We ran DFT-LDA on LiZrNO (space group No. 187) and found that its calculated band gap is 1.51 eV.

When CaSn₂O₅ (space group No. 63) is calculated with DD-r²SCANH+SOC, the calculated band gap is 4.60 eV.

When CaGeO₃ perovskite (space group No. 62) (-2.25% biaxial strain in the (100) plane) is calculated with r2SCAN meta-GGA, the calculated band gap is 3.21 eV.

We ran r²SCAN0 on ScO₂ (space group No. 12) (+1.5% uniaxial strain along [100]) and found that its calculated band gap is 6.34 eV.

When BaAg₂SiS₂Te₂ (space group No. 5) (+0.8% biaxial strain in the (001) plane) is calculated with WC, the calculated band gap is 0.77 eV.

We ran HSE06 hybrid DFT on Ga₂NAs (space group No. 156) (+0.5% biaxial strain in the (11-20) plane) and found that its calculated band gap is 0.00 eV.

When B3NP2 (space group Imm2) (+3.6% uniaxial strain along [001]) is calculated with evGW@r²SCAN, the calculated band gap is 1.81 eV.

We ran r2SCAN meta-GGA on ordered Mg₀.₅Cd₀.₅Se₀.₅Te₀.₅ (space group No. 160) and found that its calculated band gap is 1.53 eV.

When Zr₂As (space group No. 139) (on the lattice of Ti2As) is calculated with HSE06 hybrid DFT, the calculated band gap is 0.00 eV.

We ran HSEsol on RuSi (space group Pnma) and found that its calculated band gap is 0.00 eV. As measured, RuSi (P213) has a band gap of 0.26 eV (electrical transport).

When Ba₄Tl₃InSb₄ (space group No. 8) is calculated with DFT-LDA, the calculated band gap is 0.62 eV.

We ran HSE12s on MgHgZnTe₃ (space group No. 44) and found that its calculated band gap is 1.58 eV.

We ran HSE06 hybrid DFT on C₃Si₂ (space group No. 44) and found that its calculated band gap is 0.00 eV.

When Pd₄Ge (space group No. 10) is calculated with HSE06 hybrid DFT, the calculated band gap is 0.00 eV.

We ran WC on CaPb₃Ga₄O₁₀ (space group No. 1) and found that its calculated band gap is 1.31 eV.

When tetrataenite (NiFe) (+1.5% biaxial strain in the (110) plane) is calculated with HSE03, the calculated band gap is 0.00 eV.

When Ca₄MgTe₅ (space group No. 71) is calculated with HISS, the calculated band gap is 2.72 eV.

When La₂TaVO₈ (space group No. 119) is calculated with EV93, the calculated band gap is 3.69 eV.

When zinc-blende Si₀.₅Ge₀.₅ (+1.5% uniaxial strain along [110]) is calculated with PBE0, the calculated band gap is 1.62 eV. Experiment gives Si0.5Ge0.5 (alloy, amorphous) an optical gap of 1.43 eV (film, hydrogenated a-Si,Ge:H, about 50 at.% Ge, magnetron sputtered, Tauc plot).

We ran DD-RSH-CAM on Sr₄Sb₂O (space group No. 107) (+2.4% biaxial strain in the (001) plane) and found that its calculated band gap is 1.70 eV.

When TiZr₂Si₂ (space group No. 127) (on the lattice of TiTa2Si2) is calculated with DFT (PBEsol), the calculated band gap is 0.00 eV.

When P₂Se₃ (space group No. 164) (on the lattice of As2Se3) is calculated with HSE06+D3(BJ), the calculated band gap is 0.38 eV.

When MgGa₂SiN₄ (space group No. 121) (at 6 GPa) is calculated with r2SCAN meta-GGA, the calculated band gap is 3.56 eV.

We ran DFT-LDA on MoFe₄ (space group No. 87) and found that its calculated band gap is 0.00 eV.